Simulation summary

formula; space group; system; theory; remark; mean atomic volume [Å³ per atom]; measured
GaZnCu2Te4; Aem2; -; DFT (PBEsol); -; 26.3; -
CoCu11; C2/m; -; MEAM (force field); -; 11.8; -
AgCuSbO3; Pc; -; DFT (PBEsol); -; 13.1; -
AlCsSe3; Cc; -; DFT (r2SCAN); -; 33.9; -
NbTaCr2C4; R-3m; R-3m-type order, 20% pairs of dissimilar atoms; DFT (r2SCAN); -; 10.1; -
Rh2V3; C2/c; -; DFT (r2SCAN); -; 13.5; -
PdPt5Ta4; P4/mmm; -; DFT (PBEsol); -; 15.7; -
SrBr2; R-3m; -; BEEF-vdW; -; 40.5; SrBr2 (P4/n): volume 32.22 Å³/atom (diffraction)
TaCaBa2Se6; C2/m; -; DFT (r2SCAN); -; 29.2; -
CdPbSn2Se4; Cmmm; -; DFT (r2SCAN); -; 26.7; -
HgKTe; C2/m; -; DFT (r2SCAN); -; 36.0; -
Pb3GeSe4; I4/mmm; -; DFT (r2SCAN); -; 27.8; -
RhCs2F6; P-3m1; -; hybrid DFT (HSE06); -; 19.5; -
Ge3Sc2Se3Te3; R3m; at a pressure of 4 GPa; r²SCAN+rVV10; -; 23.9; -
PbGeTeO6; P312; -; DFT (PBEsol); -; 13.7; -
Sn3SeTe2; P-3m1; -; DFT (PBEsol); -; 29.4; -
Cu2AlRh; Pmm2; -; SevenNet-0 (machine-learned potential); -; 13.4; -
AlNi8; I4/mmm; -; HISS; doubtful; 11.5; -
Bi2SrO6; P-31m; at a pressure of 7.5 GPa; DFT (PBEsol); -; 14.7; Bi2SrO6 (P-31m) at ambient pressure: volume 15.77 Å³/atom (diffraction)
Pt2Cd2SeTe3; I4/mmm; -; PET-MAD-S 1.6 (machine-learned potential); -; 23.5; -
HfZr2Mn3; P-3m1; no spin; DFT (r2SCAN); -; 15.8; -
B6As5Sb; Pm; -; GFN1-xTB (tight binding); -; 13.6; -
C4H6N4O4; R-3; at 6 GPa; r²SCAN+D4; -; 7.6; C4H6N4O4 (R-3) at ambient pressure: volume 9.41 Å³/atom (293 K, diffraction)
Al2InTlPo4; P4/nbm; -; DFT (r2SCAN); -; 33.6; -
Fe2TiLaGe2; P-3m1; -; SevenNet-l3i5 (machine-learned potential); -; 17.4; -
Zr2TiV2N5; R3m; +0.75% axial strain in the [0001] direction; SG4; -; 10.0; -
CdNaRbTe2; P2/c; -; DFT (PBEsol); -; 35.1; -
Al2Ag2NiRhTi2; P-4m2; -; DFT (PBEsol); -; 14.6; -
Sn2Nb5V; P-4m2; ε_biax = +1.6% in the (100) plane; PET-OMat-S (machine-learned potential); -; 18.8; -
orthorhombic TiBaO3; -; -; rigid-ion Morse (force field); doubtful; 12.8; volume 12.85 Å³/atom (diffraction)
MoTeSe; Pmn21; -; DFT (PBEsol); -; 20.8; -
PbSrSSe; R3m; -; hybrid DFT (HSE06); -; 28.7; -